Calculated properties

Calculations on InBiBa2S5 (space group Cmc21) with PBE yield a b-axis lattice constant of 18.577 angstrom and a c of 12.957 angstrom. Experiment gives it a = 4.253, b = 18.252, c = 12.685 Å (293 K, diffraction, on the paper's own axes).